Benchmark for BiB2O4F (P32)

Band gap: measured: 4.43 eV (powder, 295 K, UV-Vis diffuse reflectance) | calculated: r2SCAN meta-GGA 4.97 eV; GW (G0W0@r²SCAN) 6.93 eV; HSE06 hybrid DFT 5.95 eV
Volume: measured: 10.52 Å³/atom (diffraction) | calculated: HSE06 hybrid DFT 10.64 Å³/atom; r2SCAN meta-GGA 10.55 Å³/atom
Lattice constant c: measured: 6.469 Å (diffraction) | calculated: HSE06 hybrid DFT 6.459 Å
Lattice constant a: measured: 6.715 Å (diffraction) | calculated: HSE06 hybrid DFT 6.755 Å